First-principles data

γ-Ge₃N₄ [#227] | BEEF-vdW | K_0 205 GPa; vs measured: bulk modulus = 254 GPa (room-temperature compression curve)
hcp Tc | OFR2 | K_0 322 GPa; vs measured: bulk modulus = 278 GPa (hcp, polycrystal, 298 K)
InSb-I | r2SCAN+rVV10 | K_0 46 GPa; vs measured: bulk modulus = 46.5 GPa (zincblende, ultrasonic)
jadarite (NaLiHSiB₃O₈) | HSEsol | K_0 57 GPa
RTP (RbTiO(PO₄)) | MS2 | K_0 89 GPa
ZrB₁₂ [#225] | PBE+D3 | K_0 242 GPa; vs measured: bulk modulus = 234 GPa (from elastic constants measured at low temperature)
SrIn₂As₂ [#194] | revPBE+D3 | K_0 48 GPa
Cs2W3O9(TeO3) [P63] | AM05 | K_0 47 GPa